Calculated properties

barium cuprate (space group #63), N on the O site (6-fold site), N doping level: 12.5%; r2SCAN; density of states N(E) averaged over approximately EF ± 0.4 eV 0.294 states/eV per atom
yttrium niobate (space group #4), La on the Y site, 1 out of 4; PBEsol; unit cell dimension a 5.200 Å; b 5.189 Å; unit-cell edge length c 5.353 Å; average distance from the impurity site to the 7 nearest atoms 2.414 Å; relative variation of the volume per atom 1.614 %
(110) Pb2STe surface (space group #123), 12.6 Å slab; LDA; E_vac − E_VBM 4.62 eV
Ru2S2SeSn (space group #7); PBEsol; calculated E_gap 0.00 eV
(100) rutile germanium dioxide surface, 6.6 Å slab; PBE; E_vac − E_VBM 8.27 eV
9R-ZnS (space group R3m); Stillinger-Weber (force field); mean atomic volume 19.7 Å^3/atom [experiment: ZnS (16-layer polytype, P63mc): volume 19.78 Å³/atom (diffraction)]
rocksalt lead selenide, neutral Pb vacancy, 32-site supercell; PBE; calculated widest DOS gap near the Fermi level EF 0.387 eV; calculated HOMO-LUMO energy gap ΔEHL 0.000 eV [experiment: undoped PbSe (cubic, Fm-3m): band gap 0.27 eV (300 K)]
RuSe2 (space group Pnnm), (100) surface, 4.9 Å film; PBE; ⟨dNN⟩ 2.369 Å; film thickness (nucleus to nucleus) 4.414 Å; minimum interatomic distance 2.356 Å
Ta2Ti2P3N (space group I4/mmm); PBE (remark: doubtful: it includes the strain energy of another functional's geometry); ΔEf -0.77 eV/atom
B2NbO8Ta (space group #119); MACE-MPA-0 (machine-learned potential); ΔEf -2.75 eV/atom
La2ScInO6 (space group P21/c), (010) surface, 8.8 Å film; PBEsol; γ_surf 1.12 J m⁻²
HInO2 (space group Pmn21), (100) surface, 8.3 Å film; PBE0@PBE; E_vac − E_VBM 7.89 eV
3R-zirconium dichloride, isolated sheet, layer count 2; LDA; calculated direct band gap 1.552 eV
corundum-type In2O3 (space group R-3c), (0001) surface, 7.4 Å film; r2SCAN; electron affinity (EA) 4.64 eV [experiment: In2O3 (Ia-3): electron affinity 4.45 eV]
(10-10) magnesium stannide surface (space group #189), 14.6 Å slab; LDA; ⟨dNN⟩ 3.021 Å; film thickness (nucleus to nucleus) 12.64 Å; minimum interatomic distance 2.957 Å
molybdenum sulfide selenide (space group #12), isolated sheet, layer count 2; optB86b-vdW; electron affinity (EA) 4.27 eV